Simulation summary

HoSH (space group P6̄m2, no. 187); PBEsol; enthalpy of formation: -1.53 eV/atom
DyHgPb (space group F4̄3m, no. 216); HSE06 (remark: doubtful: the cells may be in different spin or electronic states, so their differences needn't come from the stated change); net magnetic moment μ: 1.39 μB/atom
C₂H₆N₄Se₂ (space group P2₁/c, no. 14), (001) biaxial strain, ε = +1%; HSE06+D3(BJ); calculated minimum direct band gap: 2.111 eV; hole effective mass mh* harmonically averaged over directions: 1.273 m0; E(ε) − E(0): 0.209 meV/atom; mean in-plane normal stress in the tension-positive convention: 0.277 GPa
InNbO₄ (space group P2/c, no. 13), uniaxially strained by +1% along [010]; r²SCAN; cell length a: 4.839 Å; unit cell dimension b: 5.862 Å; c-axis lattice parameter: 5.150 Å; density ρ: 6.178 g cm⁻³; mean distance to the closest neighbouring atom: 1.956 Å; shortest center-to-vertex distance in the Nb coordination polyhedron: 1.886 Å [measured: InNbO4 (P2/c): a = 4.843, b = 5.771, c = 5.149 Å (powder X-ray diffraction at ambient conditions, on the paper's own axes)]
LuNi₄Ga₂Al (space group R3̄m, no. 166); r²SCAN; mean atomic volume: 13.7 Å³ per atom
In6GaAlN8 (space group P3m1), -1.2% biaxial strain in the (0001) plane; PBEsol; calculated E_gap: 0.31 eV
Sn₂CdS₃ (space group Cmmm, no. 65), Amm2 atomic arrangement; rVV10; electronic DOS in a window of about ±0.4 eV centered on the Fermi energy: 0.147 states/eV per atom
USbSe (space group P4/nmm, no. 129); MACE-MPA-0 (machine-learned potential); single-crystal elastic constant C44: 40.00 GPa; ν_VRH: 0.239
Ge₅Si₄C (space group Imm2, no. 44), at 5 GPa; r²SCAN; electronic DOS in a window of about ±0.2 eV centered on the Fermi energy: 0.036 states/eV per atom
HfNb₃Pt₈ (space group Immm, no. 71); PBEsol; enthalpy of formation: -0.77 eV/atom
AgCo3Al4 (space group P4/mmm); r²SCAN+rVV10; enthalpy of formation: -0.42 eV/atom
BaCaP (space group P4/nmm, no. 129); PBEsol; bulk modulus: 35 GPa